First-principles data

NiSnSb2 (P3m1) was studied in MACE-MPA-0 (machine-learned potential), where its elastic stiffness coefficient c44 equals 8.30 GPa, its isotropic Poisson ratio (VRH) equals 0.386, its longitudinal wave velocity of the polycrystalline aggregate equals 3.340 km s⁻¹, its isotropic aggregate VS equals 1.437 km s⁻¹ and its Debye temperature from elastic wave velocities equals 157.6 K.

AlN (aluminum nitride) was studied in HSE06, where its elastic stiffness coefficient c44 equals 123.2 GPa, its isotropic Poisson ratio (VRH) equals 0.244, its Vickers hardness (empirical model) equals 19.95 GPa, its longitudinal wave velocity of the polycrystalline aggregate equals 10.90 km s⁻¹, its isotropic aggregate VS equals 6.344 km s⁻¹ and its Debye temperature from elastic wave velocities equals 961.0 K. As measured, it has a C44 of 118 GPa (hexagonal, single crystal, 298 K), a Poisson's ratio of 0.25 (ceramic, 298 K), a Knoop hardness of 12 GPa (295 K), a longitudinal speed of sound of 10.4 km/s, a transverse speed of sound of 6333 m/s (wurtzite) and a Debye temperature of 950 K (hexagonal, from elastic constants, from polycrystalline elastic constants).

TiPt4 (R-3m) was studied in SevenNet-0 (machine-learned potential), where its elastic stiffness coefficient c44 equals 16.80 GPa, its maximum zone-centre phonon frequency ω_max of the modelled cell equals 206.6 cm^-1, its isotropic Poisson ratio (VRH) equals 0.426, its longitudinal wave velocity of the polycrystalline aggregate equals 3.243 km s⁻¹, its isotropic aggregate VS equals 1.163 km s⁻¹ and its Debye temperature from elastic wave velocities equals 157.8 K.

LaCoCuSi2 (P4/nmm) was studied in PET-OMat-S (machine-learned potential), where its elastic stiffness coefficient c44 equals 72.89 GPa, its maximum zone-centre phonon frequency ω_max of the modelled cell equals 309.1 cm^-1, its isotropic Poisson ratio (VRH) equals 0.306, its longitudinal wave velocity of the polycrystalline aggregate equals 5.280 km s⁻¹, its isotropic aggregate VS equals 2.790 km s⁻¹ and its Debye temperature from elastic wave velocities equals 364.4 K.

Within PET-OMat-S (machine-learned potential), Co2PdNi3 (P3m1) is found to have an elastic stiffness coefficient c44 of 73.76 GPa, a maximum zone-centre phonon frequency ω_max of the modelled cell of 280.1 cm^-1, an isotropic Poisson ratio (VRH) of 0.295, a longitudinal wave velocity of the polycrystalline aggregate of 5.644 km s⁻¹, an isotropic aggregate VS of 3.041 km s⁻¹ and a Debye temperature from elastic wave velocities of 445.2 K.

Ti2Ni3 (I4/mmm) was studied in EAM (force field) (remark: doubtful: it relaxed to a cell whose proportions differ from the given one's by over 8%), where its elastic stiffness coefficient c44 equals 89.53 GPa, its maximum zone-centre phonon frequency ω_max of the modelled cell equals 279.2 cm^-1 and its isotropic Poisson ratio (VRH) equals 0.358.

LiSmTe2 (R-3m) was studied in PET-OMat-S (machine-learned potential), where its elastic stiffness coefficient c44 equals 13.07 GPa, its maximum zone-centre phonon frequency ω_max of the modelled cell equals 193.8 cm^-1, its isotropic Poisson ratio (VRH) equals 0.268, its longitudinal wave velocity of the polycrystalline aggregate equals 3.068 km s⁻¹, its isotropic aggregate VS equals 1.728 km s⁻¹ and its Debye temperature from elastic wave velocities equals 184.4 K.

ordered Y3Zn0.5Cd0.5N (P4/mmm) (superlattice with a 1 + 1 repeat) was studied in PET-OMat-S (machine-learned potential), where its elastic stiffness coefficient c44 equals 48.57 GPa, its isotropic Poisson ratio (VRH) equals 0.259, its longitudinal wave velocity of the polycrystalline aggregate equals 4.659 km s⁻¹, its isotropic aggregate VS equals 2.656 km s⁻¹ and its Debye temperature from elastic wave velocities equals 315.0 K.

Pd2Pt2NiCu3 (P4/mmm) (superlattice with a 2 + 2 repeat) was studied in EAM (force field), where its elastic stiffness coefficient c44 equals 77.52 GPa, its isotropic Poisson ratio (VRH) equals 0.367, its longitudinal wave velocity of the polycrystalline aggregate equals 4.155 km s⁻¹, its isotropic aggregate VS equals 1.902 km s⁻¹ and its Debye temperature from elastic wave velocities equals 271.2 K.

Sc2Os3Co (R-3m) was studied in MACE-MPA-0 (machine-learned potential), where its elastic stiffness coefficient c44 equals 74.76 GPa, its maximum zone-centre phonon frequency ω_max of the modelled cell equals 264.9 cm^-1, its isotropic Poisson ratio (VRH) equals 0.327, its longitudinal wave velocity of the polycrystalline aggregate equals 5.191 km s⁻¹, its isotropic aggregate VS equals 2.631 km s⁻¹ and its Debye temperature from elastic wave velocities equals 348.1 K.

ordered FrZn0.5Cd0.5As (P-6m2) (superlattice with a 1 + 1 repeat) was studied in PBEsol, where its elastic stiffness coefficient c44 equals 11.48 GPa, its isotropic Poisson ratio (VRH) equals 0.266, its longitudinal wave velocity of the polycrystalline aggregate equals 2.820 km s⁻¹, its isotropic aggregate VS equals 1.592 km s⁻¹ and its Debye temperature from elastic wave velocities equals 164.4 K.

Within SevenNet-l3i5 (machine-learned potential), ordered Ba0.5Sr0.5AuP (I-4m2) (superlattice with a 1 + 1 repeat) is found to have an elastic stiffness coefficient c44 of 17.41 GPa, a maximum zone-centre phonon frequency ω_max of the modelled cell of 250.1 cm^-1, an isotropic Poisson ratio (VRH) of 0.348, a longitudinal wave velocity of the polycrystalline aggregate of 3.183 km s⁻¹, an isotropic aggregate VS of 1.535 km s⁻¹ and a Debye temperature from elastic wave velocities of 175.1 K.